DFT-PBE predicts that h-BN in P63/mmc (started as P63/mmc) (remark: doubtful: it includes the strain energy of another functional's geometry) has a total-energy difference E − E_Fmm2 of 0.290 meV per atom.
optB88-vdW gives Ag3Cu3Bi2 in Pmm2 a theoretical bandgap of 0.00 eV.
When MgGeN2 (Pna21) is measured, the band gap is 4.28 eV (film, optical transmittance). DFT (LDA) gives magnesium germanium nitride (MgGeN₂) in No. 160 (-1% (0001) biaxial strain) a theoretical minimum direct band gap of 0.216 eV.
DFT-PBEsol gives HfZrO4 in I41/a a total-energy difference E − E_C2/m of -21.77 meV per atom.
DFT-PBE predicts that AgF₂HLi₂ in No. 164 (+3% (0001) biaxial strain) (remark: doubtful: the gap is so narrow that the bands may be crossed or inverted) has a theoretical minimum direct band gap of 2.271 eV.
In experiments on BCo3FeY (P6/mmm), a = 5.066, c = 6.859 Å (CeCo4B type, 298 K). DFT-PBE gives BCo₃FeY in No. 191 a length of lattice vector a of 5.050 Å and a c-axis lattice parameter of 6.784 Å.
PBE+D3(BJ) gives AlGaN2 in P3m1 a volume per atom of 10.3 Å³/atom.
Experimentally, CsO2 (I4/mmm) has a volume of 24.55 Å³/atom (diffraction). AM05 predicts that tetragonal caesium superoxide has a volume per atom of 23.5 Å³/atom.
DFT-PBE predicts that SiV in No. 38 (-1% [001] uniaxial strain) has a d_max from Si to its first coordination shell of 3.009 Å.
Experimentally, unstrained LuAu3Al7 (R-3c) has a volume of 17.52 Å³/atom (diffraction). PET-OMat-S (machine-learned potential) gives LuAu3Al7 in R-3c (-0.5% uniaxial strain along [11-20]) a volume per atom of 17.9 Å³/atom.
DFT-PBE predicts that FeMnNi in I4mm (remark: not the ground state) has a volume per atom of 11.1 Å³/atom.
PET-MAD-S 1.6 (machine-learned potential) predicts that Mg₁₄SbSn in No. 38 (remark: doubtful: it relaxed to a cell whose proportions differ from the given one's by over 8%) has a volume per atom of 22.9 Å³/atom.
PET-OMat-S (machine-learned potential) predicts that NiReS4 in P2/m (remark: doubtful: it relaxed to a cell whose proportions differ from the given one's by over 8%) has a volume per atom of 15.8 Å³/atom.
MACE-MPA-0 (machine-learned potential) predicts that NbO₄Ta in No. 113 has a volume per atom of 12.1 Å³/atom.
MACE-MPA-0 (machine-learned potential) gives Ga5AlP5As in Cm (-1% biaxial strain in the (001) plane) a volume per atom of 21.0 Å³/atom.
PET-OMat-S (machine-learned potential) predicts that CuAu-ordered AsGa₂Sb (+0.5% (001) biaxial strain) has a lowest zone-center optical phonon frequency (negative if imaginary) of 64.06 1/cm.